With GGA-PBEsol, we obtain for Hf-site Y in Hf1 Ru3 Zr2 (P4/mmm) (site fraction 1/4) a substitutional energy of 0.99 eV.
With HSE06, we obtain for Ba1 Ga2 Si2(100) surface (Cmcm) (4.3 Å thin film) (remark: doubtful) a DOS near EF (about ±0.2 eV) of 0.372 states/eV per atom.
Calculations on neutral antisite Pd on the Ga sublattice in Ga1 Pd5 Zr1 (P4/mmm) (28-atom cell, μi = μi(pure element)) with r²SCAN yield a defect formation enthalpy ΔHf of 3.20 eV.
Calculations on Hf-site Ta (site 2 of 2) in Hf4 S10 Zr1 (P-3m1) (site fraction 1/12) with LDA (remark: doubtful: it includes the strain energy of another functional's geometry) yield a substitutional energy of 1.97 eV.
With r²SCAN, we obtain for Ag1 Al1 Cd2 S4(100) surface (I-42m) (11.5 Å thin film) a valence band maximum below the vacuum level of 6.56 eV.
Calculations on a neutral O vacancy defect (site 2 of 2) in O3 Ti1 V1 (R32) (40-atom host supercell) with r²SCAN yield a net spin magnetisation per cell of 0.000 Bohr magnetons and a highest spin magnetic moment among all atomic sites of 1.930 Bohr magnetons.
With TASK, we obtain for Ca1 Co1 H6 Na1(110) surface (F-43m) (9.8 Å thin film) a computed direct gap Eg,dir of 2.520 eV.
With revTPSS, we obtain for Ba1 Bi1 Li1(11-20) surface (P63/mmc) (12.4 Å thin film) (remark: doubtful: it includes the strain energy of another functional's geometry) a surface formation energy of 0.65 J/m2.
With HSE06, we obtain for O-site C (next to 3 Al) in calcium titanate-type MgAl2O4 (site fraction 1/24) a cell parameter a of 2.802 Å, a b of 9.183 Å, a unit cell dimension c of 9.386 Å, an average of the 3 shortest interatomic distances from the doping site of 2.038 Å and a relative change in volume per atom of 1.633 %.
Calculations on Ca1 Ni1 Sb2(100) surface (P4/nmm) (4.3 Å thin film) with GGA-PBEsol yield a computed band gap of 0.00 eV.
With GGA-PBEsol, we obtain for a neutral Mn-on-Ac antisite in Ac2ZnMnO6 (C2/m) (30-atom cell) a computed widest band gap in the vicinity of the Fermi level of 0.729 eV and a computed E_LUMO − E_HOMO of 0.729 eV.
Calculations on Ag8 Al1(001) surface (I4/mmm) (4.1 Å thin film) with optB88-vdW yield an electron work function of 4.37 eV.
Calculations on Zr substituting for Nb (site 3 of 3) in Nb5Ru6Pt (C2/m) (1 in 10) with vdW-DF-C09 (remark: doubtful: it includes the strain energy of another functional's geometry) yield a substitutional energy of -0.77 eV.
Calculations on Cl1 Ni1 O3 Sr2(100) surface (P4/nmm) (7.6 Å thin film) with LDA yield a DOS near EF (about ±0.2 eV) of 0.384 states/eV per atom, a spin polarization P close to the Fermi level of 3.26 % and a highest spin magnetic moment among all atomic sites of 0.710 Bohr magnetons.
Calculations on Ca-site Sn in scheelite-type CaWO4 (site fraction 1/8) with HSE06 yield a substitutional energy of 5.47 eV.
With HISS, we obtain for Ga1 Si2 Y2(100) surface (Immm) (4.0 Å thin film) a DOS near EF (about ±0.2 eV) of 0.484 states/eV per atom.
Calculations on Pd1 Sc1 Y1(001) surface (Pnma) (4.2 Å thin film) with r²SCAN yield an electron work function of 2.56 eV.
Calculations on C4 Si1 Ta1 Ti2 (P3m1) with GGA-PBEsol yield a single-crystal elastic constant C33 of 291.6 GPa, a single-crystal elastic constant C44 of 39.55 GPa, an isotropic Poisson ratio (VRH) of 0.356, a longitudinal wave velocity of the polycrystalline aggregate of 6.808 km s⁻¹, a polycrystalline shear wave velocity of 3.218 km s⁻¹ and a ΘD (elastic) of 464.5 K.
With r²SCAN, we obtain for Au-site Li (next to 2 Au and 10 Ni) in Au3 Ni13 (Amm2) (site fraction 1/6) (remark: doubtful: it includes the strain energy of another functional's geometry) a substitutional energy of -0.78 eV.
Calculations on In substituting for Cd (next to 2 Se and 2 Te) in MgCd2SeTe2 (Imm2) (1 in 10) with BEEF-vdW (remark: doubtful: it includes the strain energy of another functional's geometry) yield a substitutional energy of 0.82 eV.
With SevenNet-0 (machine-learned potential), we obtain for F6 Li1 Rb1 Ru1(11-20) surface (P312) (7.9 Å thin film) a surface formation energy of 0.60 J/m2.
Calculations on As1 F1 La1 Rh1(101) surface (P4/nmm) (10.9 Å thin film) with r2SCAN+SOC yield an electron work function of 3.70 eV.
With HSE06, we obtain for Bi-site Mg (site 1 of 2) in Bi2 O5 Sr2 (P21/m) (site fraction 1/8) (remark: doubtful: it includes the strain energy of another functional's geometry) a substitutional energy of -0.13 eV.
With r²SCAN, we obtain for Co-site Fe in Co1 Ga2 (Fddd) (site fraction 1/12) a cell parameter a of 4.759 Å, a b of 8.748 Å, a unit cell dimension c of 16.26 Å, an average of the 10 shortest interatomic distances from the doping site of 2.508 Å and a relative change in volume per atom of 0.459 %.
With GGA-PBEsol, we obtain for a neutral S vacancy defect (site 1 of 3) in Hf4 Mg1 S8 (C2/m) (26-atom cell, μi = μi(pure element)) a defect formation enthalpy ΔHf of 4.09 eV.
With r2SCAN-L, we obtain for a neutral S vacancy defect (site 4 of 7) in Mo3 Re2 S7 Te3 (Cm) (30-atom host supercell) a computed E_LUMO − E_HOMO of 0.000 eV.
Calculations on Cs substituting for Rb in RbF2 (I4/mmm) (1 in 8) with HSE06 (remark: doubtful: it includes the strain energy of another functional's geometry) yield a substitutional energy of -0.35 eV.
Calculations on a neutral Pb vacancy in PbHfO3 (Ima2) (30-atom cell) with DD-RSH-CAM (remark: doubtful) yield a computed widest band gap in the vicinity of the Fermi level of 2.729 eV. Measurements on undoped PbHfO3 (perovskite, Pbam) find a band gap of 3.4 eV (optical measurement).
With rMS-RPBEl, we obtain for Hg1 Mg1 S4 Zn2(11-20) surface (R3m) (9.8 Å thin film) a valence band maximum below the vacuum level of 5.63 eV.
Calculations on Al3 Pd1 Rh2 Zr3(10-10) surface (P-62m) (6.2 Å thin film) with HSE06 yield a DOS near EF (about ±0.2 eV) of 0.719 states/eV per atom.
Calculations on I-site Te (site 2 of 4) in I3 Mo1 (Pmmn) (site fraction 1/24) with MACE-MPA-0 (machine-learned potential) (remark: doubtful: it includes the strain energy of another functional's geometry) yield a substitutional energy of 0.44 eV.
Calculations on Au1 Ba2 Se1(100) surface (Cmcm) (11.3 Å thin film) with GGA-PBEsol (remark: doubtful) yield a DOS near EF (about ±0.2 eV) of 0.617 states/eV per atom.